## Y$_3$NiGa$_{10}$ (Pmmm)
r2SCAN results
lightness in the CIE L*a*b* color space: 80
CIELAB a*: 0.00
b* (CIELAB color): 2
chroma C*: 2

## Ta$_4$Ir$_5$Sb$_5$ (I-4)
HSE06 results
computed smallest direct band-gap energy E$_g$,dir: 2.06 eV
computed band gap including spin-orbit coupling: 1.54 eV
computed smallest direct gap including spin–orbit coupling (SOC): 1.93 eV

## Zr$_5$Al (P-62m)
r2SCAN results
ΔE$_f$: -0.14 eV atom⁻¹

## SrCo(AsO$_4$)(OH) (P2$_1$2$_1$2$_1$)
r2SCAN+U results
V$_{zz}$(As): 2.96 ×10²¹ V/m²
quadrupole asymmetry parameter for arsenic: 0.71
unsigned quadrupole coupling constant (QCC) of As: 22.2 MHz
frequency of the uppermost As NQR line: 12.0 MHz

## LiCoSe2 (P-3m1)
r2SCAN results
average Bader volume per Li atom: 3.7 Å3
average Bader volume per Co atom: 10.4 Å3
average Bader volume per Se atom: 26.2 Å3

## BiMnGaO$_5$ (Pbam)
r2SCAN+U results
total magnetic moment per atom: 0.00 μB/atom

## MnB4 (Pnnm)
r2SCAN results
shear modulus μ: 263 GPa
elastic modulus (E): 601 GPa
lateral contraction ratio ν: 0.14
mass per unit volume: 4.53 g cm⁻³
bulk modulus: 273 GPa
universal anisotropy factor A$_U$: 0.24
experiment: MnB4 (monoclinic): density 4.45 g/cm³ (theoretical density); MnB4 (monoclinic, Peierls-distorted, P21/c): bulk modulus 254 GPa (synchrotron powder X-ray diffraction in diamond anvil cell)

## NbS$_2$F$_2$ (P-1)
r2SCAN+rVV10 results
second-order elastic constant C$_{44}$: 12.4 GPa
second-order elastic constant C$_{55}$: 6.4 GPa
second-order elastic constant C$_{66}$: 72.2 GPa
second-order elastic constant C$_{14}$: -0.9 GPa
second-order elastic constant C$_{15}$: 1.1 GPa
second-order elastic constant C$_{16}$: 0.2 GPa

## Ti$_2$S$_3$ (P2$_1$/m)
r2SCAN results
R(450 nm): 29 %
R(550 nm): 31 %
R(633 nm): 29 %
R(650 nm): 28 %

## KSO3Cl (Pnma)
r2SCAN results
unsigned quadrupole coupling constant (QCC) of S: 11.9 MHz
frequency of the uppermost S NQR line: 5.95 MHz
V$_{zz}$(Cl): 28.9 ×10²¹ V/m²
quadrupole asymmetry parameter for chlorine: 0.02
unsigned quadrupole coupling constant (QCC) of Cl: 57.1 MHz
frequency of the uppermost Cl NQR line: 28.6 MHz

## ThWO4(TeO3) (P21/c)
r2SCAN results
effective mass of electrons: 2.30 m₀

## GdYI$_6$ (C2)
r2SCAN+rVV10 results
energy above the convex hull: 3 meV atom⁻¹
cohesive energy: 3.77 eV atom⁻¹
mass per unit volume: 4.87 g cm⁻³
formation energy per atom including spin-orbit coupling: -1.588 eV atom⁻¹